- AlInGaAs3 in Cc: PET-OMat-S (machine-learned potential) formation energy from the elements -0.34 eV/atom
- (1 1 0)-oriented TiRuNiAl surface in P4mm, 8.6 Å thick: PBEsol DOS near E_F (about ±0.2 eV) 0.484 states/eV per atom
- (1 0 0)-oriented Co2ZrSi2 surface in I4/mmm, 7.4 Å thick: revPBE calculated electronic band gap 0.00 eV
- HfTiV2O8 in C222: PBEsol net magnetic moment μ 0.16 Bohr magnetons per atom
- 2H-WS2 in P63/mmc, Cl-on-S substitution (Cl_S), +3% (0001) epitaxial strain, dopant fraction 1/16: PBE+D3(BJ) substitution energy 1.62 eV
- ordered In0.25Ga0.75Sb in R3m: LDA (remark: doubtful: it includes the strain energy of another functional's geometry) formation energy from the elements -0.08 eV/atom
- rock-salt CaO in Fm-3m, (001) surface, 9.6 Å film: HSE06@PBE calculated electronic band gap 4.29 eV [measured: bulk CaO (Fm-3m): band gap 7.0 eV]
- Li2MnF4 in Cmmm: PBEsol unit-cell edge length a 5.738 angstrom, cell length b 8.600 angstrom, c 3.173 angstrom
- InS in P63/mmc: HSE06@PBE calculated E_g (direct) 1.526 eV [measured: InS (orthorhombic, Pnnm): smallest direct gap 2.58 eV (single crystal, 10 K, optical absorption)]
- (1 1 1)-oriented Au surface in Fm-3m, 7.0 Å thick: LDA mean nearest-neighbor separation 2.866 angstrom, separation of the film's two opposite outermost atomic planes 4.724 angstrom, min. internuclear distance 2.866 angstrom
- Sc2Ge2S5 in P-3m1, free-standing 2D crystal, number of layers: 1: PBE calculated electronic band gap 1.03 eV
- (11-20)-oriented ordered Ga0.4Al0.6As surface in R3m, 6.1 Å thick: PBE calculated E_g (direct) 0.470 eV
- ordered Hf0.25Ti0.75N in Cmmm, O-on-N substitution (O_N) (next to 1 Hf and 5 Ti), 6.25% O doping: RPBE DOS near E_F (about ±0.4 eV) 0.413 states/eV per atom
- Na3SbO4 in P-43n, P-on-Sb substitution (P_Sb), 1/4 substitution: PBE0@PBE calculated largest gap near E_F 4.767 eV, calculated electronic gap between occupied and empty levels 4.767 eV
- (11-20)-oriented ordered In0.5Ga0.25Al0.25P surface in P3m1, 10.1 Å thick: PBEsol calculated electronic band gap 1.51 eV [measured: bulk In0.5Ga0.25Al0.25P (alloy, F-43m): band gap 2.25 eV (disordered alloy, at direct-indirect crossover composition)]
- ThHfPd6 in P63/mmc: MACE-MPA-0 (machine-learned potential) arithmetic mean of the Voigt and Reuss shear moduli 61.97 GPa, E_Hill 165.2 GPa, stiffness matrix element C11 264.9 GPa, stiffness matrix element C12 128.8 GPa, stiffness matrix element C13 115.6 GPa, stiffness matrix element C33 239.8 GPa
- ordered Hf0.5Zr0.5SeTe in P2/m, Sb-on-Te substitution (Sb_Te), 25% Sb doping: LDA DOS near E_F (about ±0.4 eV) 0.344 states/eV per atom
- ordered CdSe0.1S0.1Te0.8 in Pm: r²SCAN harmonic average of the effective mass of holes over crystal directions 0.218 m₀, Cd5STe4–Cd5SeTe4 mixing energy (Cm endmembers as reference) -0.448 meV/atom
- (11-20)-oriented GeSi5 surface in P3m1, hydrogen-terminated film, 5.9 Å thick: WC conduction band minimum below the vacuum level 3.33 eV
- ordered Hf0.5Zr0.5O2 in Pc, neutral O vacancy (V_O) (site 3 of 4), 24 atoms per supercell, pure elements as reference: PBE formation enthalpy 6.04 eV
- Mg4Se3Te in Cm: PBEsol unit-cell edge length a 14.21 angstrom, cell length b 4.289 angstrom, c 7.417 angstrom
- In3GaSe2S2 in Pm: r2SCAN+D3(BJ) formation energy from the elements -0.70 eV/atom
- HfNbC2 in P-6m2, (11-20) surface, 8.0 Å film: PBE work function Φ 3.77 eV
- LiBiO3 in R-3c: PBEsol formation energy from the elements -1.28 eV/atom
- SiGe in Pmma, neutral Si interstitial, 32-atom cell, Si-rich: vdW-DF (remark: doubtful: it includes the strain energy of another functional's geometry) formation enthalpy 4.94 eV
- (1 1 0)-oriented Ge2N2O surface in Imm2, 8.8 Å thick: PBE conduction band minimum below the vacuum level 5.12 eV
- Sn2S3Se in Cm, sheet, 2 layers: r2SCAN+D3(BJ) calculated E_g (direct) 1.424 eV
- ordered Cd0.6Zn0.4O in R-3m, neutral Cd antisite on the Zn site (Cd_Zn), 30-atom host supercell: PBEsol DOS near E_F (about ±0.4 eV) 0.030 states/eV per atom
- ordered Al1.5Ga0.5O3 in R3: r²SCAN unit-cell edge length a 4.817 angstrom, c 13.10 angstrom
- (0 0 1)-oriented TiCoSi surface in Pnma, 10.4 Å thick: RPBE DOS near E_F (about ±0.2 eV) 1.078 states/eV per atom
- (1 0 0)-oriented TaMo surface in Cmmm, 4.9 Å thick: PBE calculated electronic band gap 0.00 eV
- Hf2TiS3Se3 in P3m1: HSE06 calculated largest gap near E_F 0.354 eV, calculated electronic gap between occupied and empty levels 0.354 eV